When nickel(II) metavanadate (C2/m, #12) is calculated with r2SCAN+U, the antiferromagnetic transition temperature is 8.2 K, the MFA critical temperature Tc is 13 K, the ΘCW is 11 K, the magnon bandwidth W is 6.1 meV, the largest spin-wave velocity is 0.49 km s⁻¹ and the minimum magnon velocity v_min is 0.30 km s⁻¹. When NiV2O6 (P-1) is measured, the Néel temperature is 16.4 K and the Curie-Weiss temperature is 6.8 K (for Ni, from a Curie–Weiss fit, on a polycrystal).

When Sc2Mg2PtAuZn2 (P-4m2) is calculated with r2SCAN, the position of the reflectivity dip is 460 nm and the reflectivity at the dip is 34 %.

We ran r2SCAN on YCoB4 (Pbam, #55) and found that its net spin moment is 0.0 Bohr magnetons per atom.

We ran r2SCAN+U on CuNiCr2O8 (C2/m, #12) and found that its number of 2p electrons per oxygen atom in filled states is 4.7 and its VBM-referenced center of mass of the occupied O 2p partial DOS is -3.05 eV.